Ca5Ge4Te9 (P-3m1) was studied in r2SCANh, where its net magnetization equals 0.00 μB/atom. Ca$_{2}$PtInGaAs$_{3}$ (No. 164) was studied in r2SCAN+rVV10, where its bulk modulus B equals 68 GPa. Co3Be13Al2 (I-4m2) was studied in r²SCAN, where its formation energy per atom equals -0.26 eV atom⁻¹. BaFKNb2O5 (P4/mmm) was studied in r²SCAN, where its D$_{calc}$ equals 5.59 g cm⁻³, its energy relative to competing phases equals 76 meV/atom, its atomisation energy per atom equals 6.05 eV atom⁻¹ and its DOS at E$_{F}$ equals 0.19 per eV per atom. Within r2SCAN+rVV10, the (211) surface of Nb3Ag (Pm-3n) is found to have a surface energy σ of 2.37 J/m². indium(III) oxide (No. 101) (ISPIN = 1) was studied in r²SCAN, where its mean atomic volume equals 13.2 A^3/atom. When In2O3 (R-3c) is measured, the volume is 12.61 Å³/atom (diffraction). Ti$_{4}$TaNb$_{2}$C$_{2}$N$_{5}$ (No. 166) was studied in r²SCAN, where its calculated band gap E$_{g}$ equals 0.00 eV. Within r2SCAN, at 300 K with vibrations, zirconium tin oxide (ZrSn$_{3}$O$_{8}$) (No. 31) is found to have a vibrationally corrected r²SCAN volume at 300 K of 12.37 A^3/atom. A (01$\bar{1}$1) slab of ZrTaAsS (No. 156) was studied in r2SCAN+rVV10, where its surface energy σ equals 2.12 J/m². SrZn$_{2}$TiTaN$_{5}$ (No. 9) was studied in HSE06, where its mean atomic volume equals 14.7 A^3/atom. scandium zirconium oxide (Sc$_{7}$ZrO$_{4}$) (No. 160) was studied in r²SCAN, where its resistivity ρ at 300 K equals 138.6 μΩ cm. Within r²SCAN, manganese palladium aluminum boride (Mn$_{2}$PdAl$_{2}$B$_{2}$) (No. 65) is found to have a net magnetization of 0.00 μB/atom. Within PBEsol, Zr2NbC2N (Immm) is found to have a D$_{calc}$ of 7.32 g cm⁻³, an energy relative to competing phases of 60 meV/atom and a DOS at E$_{F}$ of 0.29 per eV per atom. Within r²SCAN, barium strontium fluoride (BaSrF$_{4}$) (No. 123) is found to have a bulk modulus B of 67 GPa. magnesia was studied in r²SCAN, where its lattice thermal conductivity along the most conductive direction at 300 K (BTE, r2SCAN) equals 58.11 W/(m K) and its phonon thermal conductivity divided by linear expansion coefficient at 300 K from r2SCAN equals 5.42 MW/m. Within r2SCAN+rVV10, Au$_{2}$HgZn$_{2}$ intermetallic (No. 139) is found to have a bulk modulus B of 94 GPa. Within r²SCAN, Ge$_{4}$Si$_{5}$O$_{18}$ (No. 5) is found to have a bulk modulus B of 42 GPa. Within r²SCAN, a (110) slab of zinc blende ZnS is found to have a surface energy σ of 0.55 J/m². Within r²SCAN, chromium titanium oxide (Cr$_{2}$TiO$_{5}$) (No. 15) (remark: the crystal is unstable) is found to have a −ΔE$_{rxn}$ with H2O(s) of 0.57 eV per molecule. Within r²SCAN, strontium lanthanum oxide (Sr$_{2}$LaO$_{3}$) (No. 164) is found to have a formation energy per atom of -2.98 eV atom⁻¹. Ta$_{7}$O$_{16}$(BO$_{3}$) (No. 6) (temperature: 300) was studied in Boltzmann equation in PBEsol, where its mean κ$_{L}$ at 300 K (BTE, PBEsol) equals 2.96 W/(m K), its smallest principal value of the PBEsol BTE lattice thermal conductivity tensor at 300 K equals 1.35 W/(m K), its PBEsol-BTE phonon thermal conductivity anisotropy factor (maximum/minimum) at T = 300 K equals 4.22, its phonon ⟨Γ/ω⟩ at 300 K (PBEsol, BTE) equals 5.29 % and its relative contribution of phonon coherences to the lattice thermal conductivity at 300 K (BTE, PBEsol) equals 27.30 %. Within PBEsol, with HSE06's band energies, aluminum tin telluride (Al$_{2}$SnTe) (No. 122) (carriers: holes) is found to have a hole mobility μ$_{h}$ along the most favorable axis, calculated with full matrix elements of 230 cm² V⁻¹ s⁻¹, a basal-plane hole mobility (tetragonal, trigonal or hexagonal crystal) of 220 cm² V⁻¹ s⁻¹, a mobility of holes in the c direction for tetragonal, trigonal or hexagonal symmetry of 230 cm² V⁻¹ s⁻¹, a hole weighted mobility μ$_{w}$ of 130 cm² V⁻¹ s⁻¹, a momentum scattering time of holes of 66 fs and a p-type Seebeck coefficient magnitude predicted by that model for 10¹⁸ carriers/cm³ of 420 uV/K. Within r²SCAN, Sc$_{4}$Ru$_{3}$Al intermetallic (No. 229) is found to have a shear modulus of 61 GPa and an E-modulus of 158 GPa. IrSnP (Pmn21) was studied in HSE06, where its formation energy per atom equals -0.54 eV atom⁻¹. V$_{7}$SbO$_{20}$ (No. 1) was studied in r2SCAN+rVV10, where its minimum optical vibrational frequency equals 66 1/cm and its maximum phonon frequency ω$_{max}$ at Γ (with NAC) equals 1076 1/cm. Within r²SCAN, CdSbP (P41212) (temperature: 300) is found to have a lattice contribution to the c-axis thermal conductivity at 300 K from Boltzmann transport theory at the r2SCAN level of 3.73 W/(m K). ScNbO4 (Pnc2) was studied in HSE06, where its formation energy per atom equals -3.21 eV atom⁻¹. Sr8Mn7O22 (Cmce) was studied in r2SCAN+U, where its D$_{calc}$ equals 5.13 g cm⁻³ and its energy relative to competing phases equals 22 meV/atom. Within r2SCAN+rVV10, Sr2ErNbO6 (C2/m) (no spin) is found to have a shear modulus of 73.6 GPa and an E-modulus of 191 GPa. niobium mononitride (No. 166) was studied in PBEsol, where its D$_{calc}$ equals 8.47 g cm⁻³, its energy relative to competing phases equals 101 meV/atom and its DOS at E$_{F}$ equals 0.48 per eV per atom. Measurements on NbN (NaCl type, Fm-3m) find a density of 8.4 g/cm³. Within r2SCAN+rVV10, Si2O3Se (Ima2) is found to have a net magnetization of 0.00 μB/atom. La$_{4}$In$_{3}$ intermetallic (No. 148) was studied in PBEsol, where its mean atomic volume equals 29.7 A^3/atom.